ZnMoTeO6 (P21212): theory against experiment

Density: calculated: HSE06+D3 5.398 g/cm³; GGA-PBE 4.97 g/cm³; HSE06 hybrid DFT 5.19 g/cm³; r2SCAN meta-GGA 5.37 g/cm³; r2SCAN+D4 5.38 g/cm³; r2SCAN+rVV10 5.52 g/cm³ | experiment: 5.3 g/cm³ (orthorhombic, directly measured, not from cell); 5.412 g/cm³ (orthorhombic, from X-ray cell)
Volume: calculated: r2SCAN+D3(BJ) 12.92 Å³/atom; rVV10 13.48 Å³/atom; r2SCAN+rVV10 12.88 Å³/atom; r2SCAN meta-GGA 13.22 Å³/atom; GGA-PBE 14.28 Å³/atom; HSE06+D3 13.16 Å³/atom; PET-MAD-S 1.6+D3(BJ) (machine-learned potential) 12.88 Å³/atom; HSE06 hybrid DFT 13.69 Å³/atom; r2SCAN+D4 12.97 Å³/atom | experiment: 13.16 Å³/atom (293 K, diffraction)